- LiCuS (P4/nmm): r2SCAN formation energy from the elements -0.81 eV per atom
- Tl2SeO3 (thallous selenite) (C2/m): r2SCAN+rVV10 formation energy from the elements -0.92 eV per atom
- Pd2GaSn (P2_1/m): r2SCAN formation energy from the elements -0.52 eV per atom
- RbBaLuF6 (P-6): r2SCAN formation energy from the elements -3.99 eV per atom
- CoUO4 (Imma): r2SCAN+U formation energy from the elements -2.70 eV per atom
- beta-diboron trioxide (Cmc2_1): r2SCAN0 formation energy from the elements -2.60 eV per atom [measured: B2O3 (hexagonal, P3121): formation enthalpy -2.6383 eV/atom (298 K)]
- NaMn3Ti4O12 (Im-3): r2SCAN formation energy from the elements -2.80 eV per atom
- CaP4 (P2_1/c): r2SCAN formation energy from the elements -0.60 eV per atom
- LaAu2ZnSi (I4mm): r2SCAN formation energy from the elements -0.66 eV per atom
- KAuS2 (C2/c): HSEsol formation energy from the elements -0.58 eV per atom
- Rb3BF6 (Fm-3m): PBE formation energy from the elements -2.54 eV per atom
- NaPdSe (Pbam): r2SCAN formation energy from the elements -0.66 eV per atom
- Li6AgCl8 (Fm-3m): r2SCAN formation energy from the elements -1.74 eV per atom
- Rb2CuMnBr6 (P4/mnc): r2SCAN+U+rVV10 formation energy from the elements -1.31 eV per atom
- sulvanite-type copper niobium sulfide: PBE formation energy from the elements -0.62 eV per atom
- BiHgO2Br (Pbcn): r2SCAN+D4 formation energy from the elements -0.92 eV per atom
- Ba3Ir4In4 (I-43m): r2SCAN formation energy from the elements -0.43 eV per atom
- LaAuGa3 (I4mm): r2SCAN formation energy from the elements -0.73 eV per atom
- Li2CeN2 (P-3m1): PBE formation energy from the elements -0.96 eV per atom
- Cu2GeSe3 (copper germanium selenide) (Cc), no spin: r2SCAN formation energy from the elements -0.29 eV per atom [measured: Cu2GeSe3 (Cc): formation enthalpy -173.9 kJ/mol, or -0.3004 eV/atom (powder, 298 K, EMF with a solid Cu+ electrolyte)]
- K3Fe8F24 (C2): r2SCAN+U+rVV10 formation energy from the elements -2.65 eV per atom
- La2Th5O13 (R-3m): PBE formation energy from the elements -3.76 eV per atom
- CsAgCd2P2 (C2/m): r2SCAN+rVV10 formation energy from the elements -0.25 eV per atom
- spinel zinc iron oxide (Fd-3m): PBE formation energy from the elements -1.25 eV per atom [measured: formation enthalpy -1171.6 kJ/mol (298 K)]